Calculated properties

PET-MAD-S 1.6 (machine-learned potential) predicts that ZrSi2O6 (C222) has a volume of 17 Å³/atom.
CHGNet 0.3.0 (machine-learned potential) predicts that NbTiN2 (P4/mmm) has a volume of 10 Å³/atom.
PBEsol predicts that HfZrNb2O8 (Amm2) (-1% biaxial strain in the (001) plane) has a volume of 10 Å³/atom.
SevenNet-l3i5 (machine-learned potential) gives AlInCu2S4 (I-4) a volume of 20 Å³/atom.
r2SCAN+rVV10 gives ZnPbF4 (Cmc2_1) a volume of 14 Å³/atom.
PBE predicts that TaNb2Fe3Si3 (Ima2) has a volume of 14 Å³/atom.
rev-vdW-DF2 predicts that CdCl2-type CoCl2 has a volume of 20 Å³/atom. In the lab, it shows a volume of 21.09 Å³/atom (diffraction).
PBE+U predicts that Li2CoSi2O6 (C2/c) has a volume of 12 Å³/atom.